DFT results

When NiAg (space group P4/mmm) is calculated with LDA, the magnetic moment is 0.11 μB/atom.
We ran PBEsol on RbGeBrI2 (space group Cm) (remark: without LO-TO splitting) and found that its highest zone-center phonon is 161 cm-1.
When Hg2ClI (space group I4mm) is calculated with r²SCAN+D3(BJ), the formation energy is -0.58 eV/atom.
When CrPb2O5 (space group C2/m) (+0.8% uniaxial strain along [100]) is calculated with r²SCAN (remark: without LO-TO splitting), the highest zone-center phonon is 906 cm-1.
When ScCu2AlO4 (space group C2/m) is calculated with SevenNet-l3i5+D3(BJ) (machine-learned potential), the shear modulus (Hill average) is 53.69 GPa, the Young's modulus (Hill average) is 144.4 GPa, the Poisson's ratio (Hill average) is 0.345, the longitudinal speed of sound in a polycrystal is 6.872 km/s, the transverse speed of sound in a polycrystal is 3.340 km/s and the elastic Debye temperature is 497.2 K.
When a 2D form of Ga4TeSe2S is calculated with PBE+D4, the theoretical smallest direct gap is 1.397 eV.
We ran PBE on Pb2SbTaO6 (space group Amm2) and found that its formation energy is -1.71 eV/atom.
When ZnCdSe2 (space group P-4m2) is calculated with PBE, the density is 5.247 g/cm³, the mean distance to the nearest neighbour is 2.546 Å, the lattice constant a is 4.200 Å, the lattice constant c is 6.022 Å and the shortest distance from Cd to another atom is 2.668 Å.
When unstrained WS2 (P63/mmc) is measured, the highest zone-centre phonon is 438.3 cm⁻¹ (powder, 300 K, infrared reflectance). When WS2 (space group P63/mmc) ((0001) in-plane biaxial strain of +3.6%, no out-of-plane cell relaxation) is calculated with PET-OMat-S+D3(BJ) (machine-learned potential) (remark: without LO-TO splitting), the highest zone-center phonon is 420 cm-1.
We ran LDA on Bi2PbTe4 (space group I-4m2) (external pressure of 1.5 GPa) and found that its volume is 33.3 Å³/atom.
When RuNbN2 (space group P-6) (external pressure of 3 GPa) is calculated with PBEsol, the volume is 10.7 Å³/atom.
Experimentally, ZrPbO3 (Pm-3m) has a density of 7.9826 g/cm³ (cubic perovskite, 520 K, X-ray density from lattice constant) and a = 4.16 Å (cubic perovskite, paraelectric, 523 K). When ZrPbO3 (space group Pm-3m) is calculated with LDA, the density is 8.299 g/cm³, the lattice constant a is 4.108 Å and the mean distance from the Zr site to its 6 nearest neighbours is 2.054 Å.
When TiZr3S5Se3 (space group P3m1) is calculated with rVV10, the formation energy is -1.48 eV/atom.
We ran MACE-MPA-0 (machine-learned potential) on AlNb4VN6 (space group P3m1) and found that its bulk modulus is 278 GPa.
When AlGaB2N4 (space group P3m1) is calculated with revPBE+D3(BJ), the density of states within about 0.2 eV of the Fermi level is 0.357 states/eV per atom.
When InGaAlSb3 (space group P1) (P1 order with 56% unlike pairs) is calculated with PET-OMAD-S (machine-learned potential), the formation energy is -0.10 eV/atom.
We ran PBEsol on InCdScO4 (space group R3m) and found that its lattice constant a is 3.455 Å, its lattice constant c is 27.85 Å, its density is 5.816 g/cm³, its mean distance to the nearest neighbour is 2.109 Å, its shortest distance from Cd to its first shell of neighbours is 2.170 Å and its longest distance from Cd to its first shell of neighbours is 2.183 Å.
We ran PBE on Mg2GeSiN4 (space group Pc) and found that its theoretical smallest direct gap is 3.713 eV.
We ran HSE06@PBE on InGa3Se3S (space group P3m1) and found that its theoretical band gap is 1.51 eV.
We ran SevenNet-l3i5 (machine-learned potential) on K2S2O4ClF (space group Pm) ([100] axis strained uniaxially by -1%) and found that its energy relative to the unstrained cell is 0.110 meV/atom and its uniaxial stress, positive in tension is -0.165 GPa.
When ThSbTe (space group P4/nmm) is calculated with SevenNet-0 (machine-learned potential), the bulk modulus is 64 GPa.
When Cr2AlC MAX phase (space group P63/mmc) is calculated with r²SCAN, the formation energy is -0.07 eV/atom.
When a sheet of As3In2GaSe6Te3 (on the lattice of Sb3In2GaSe6Te3) is calculated with PBEsol, the theoretical smallest direct gap is 0.809 eV.
We ran HSE06@PBE on a 2D form of Ge4NBr4Cl and found that its theoretical smallest direct gap is 3.173 eV.